Calculated properties

Formula & Space group & Case & Method & Remark & Result & experiment \\
\hline
tetragonal Sc$_{2}$FeIr$_{2}$CoAl$_{2}$ & P$\bar{4}$m2 & - & r²SCAN & doubtful: it includes the strain energy of another functional's geometry & formation energy -0.67 eV per atom & - \\
Cs2AgInCl6 double perovskite & Fm-3m & - & M05-2X & - & calculated band gap 5.29 eV & - \\
tetragonal Nb-V-Rh compound Nb$_{3}$VRh$_{4}$ & I4/mmm & - & r²SCAN & - & calculated band gap 0.00 eV & - \\
monoclinic InGa$_{3}$N$_{3}$Sb & Cm & +2.4% (001) biaxial strain, out-of-plane dimension fixed & r²SCAN & - & average of the two in-plane principal stresses (tension taken as positive) 3.035 GPa & - \\
tetragonal Y-Pd-Zn compound Y$_{3}$PdZn$_{2}$ & P4/mmm & - & r²SCAN & - & density of states within about 0.2 eV of the Fermi energy 0.627 states/eV per atom & - \\
CsNaBi2Ti4O12 & Amm2 & - & r²SCAN & doubtful & effective mass of electrons 1.25 m₀ & - \\
WNi3 & Pm-3n & - & r²SCAN & - & density of states within about 0.2 eV of the Fermi energy 0.234 states/eV per atom; G$_{VRH}$ 60.38 GPa; polycrystalline Young's modulus (Hill) 168.5 GPa; elastic tensor component C$_{11}$ 493.2 GPa; elastic tensor component C$_{12}$ 154.8 GPa; elastic tensor component C$_{44}$ 25.08 GPa & - \\
triclinic copper vanadium oxide CuV$_{2}$O$_{6}$ & P$\bar{1}$ & -1% [001] uniaxial strain & HISS & - & maximum spin magnetic moment on a single atom 0.799 Bohr magnetons & CuV2O6 (P-1): ordered moment 0.72 μB (for Cu, assuming one of two possible magnetic structures, extrapolated to 0 K, by neutron diffraction, on a powder) \\
rhombohedral calcium mercury selenide Ca$_{4}$HgSe$_{5}$ & R$\bar{3}$m & - & GGA-PBEsol & - & calculated band gap 1.37 eV & - \\
cubic Mg-Mn-Co-Pt compound MgMnCoPt & F$\bar{4}$3m & - & rMS-RPBEl & - & density of states within about 0.2 eV of the Fermi energy 0.840 states/eV per atom; average v$_{F}$ 2.586 10⁵ m/s; spin polarization near the Fermi level -42.75 %; maximum spin magnetic moment on a single atom 3.617 Bohr magnetons & - \\
Ag4SnSiS6 & Cm & - & HISS & - & calculated lowest direct band-gap energy E$_{dir}$ 1.645 eV & - \\
orthorhombic Be$_{2}$Ag$_{4}$SiGeSe$_{8}$ & Amm2 & - & LAK & doubtful & m$_{h}$* (harmonic average over directions) 0.366 m₀ & - \\
cubic BaSrCoVO$_{6}$ & F$\bar{4}$3m & - & GGA-PBEsol & - & formation energy -2.36 eV per atom & - \\
CaSe2 & Pnnm & - & r²SCAN & - & atomic volume 29.2 A^3/atom & - \\
hexagonal Al$_5$N$_6$TlZr$_{12}$ & No. 189 & - & vdW-DF2 & - & density of states within about 0.4 eV of the Fermi energy 0.396 states/eV per atom & - \\
orthorhombic SnGeSe$_{2}$ & Pmc2$_{1}$ & - & r2SCAN+rVV10 & - & ρ 5.727 g/cm3; average nearest-neighbor distance 2.602 Å & - \\